Compound & Symmetry & Case & Theory & Result & experiment \\
\hline
NbAs & I41md & - & DFT (r2SCAN) & bulk modulus B_0 171 GPa & bulk modulus 180 GPa (tetragonal, high-pressure XRD) \\
RhCuZr₂ & Cmmm, no. 65 & 1/1 SL & MACE-MPA-0 (machine-learned potential) & mean atomic volume 17.7 Å³/atom & - \\
Pb3SeSI2 & Cm & 1 + 1 superlattice & PET-MAD-S 1.6 (machine-learned potential) & bulk modulus B_0 17 GPa & - \\
AlTiZrHfN & Pmma, no. 51 & 2/2 SL & PET-OMat-S (machine-learned potential) & polycrystalline shear modulus in the Voigt-Reuss-Hill approximation 84.89 GPa; E_Hill 210.3 GPa; ν_VRH 0.239; speed of sound (longitudinal, polycrystalline) 5.793 km s⁻¹; aggregate shear-wave velocity V_S 3.394 km s⁻¹; Debye temperature derived from elastic moduli 443.1 K & - \\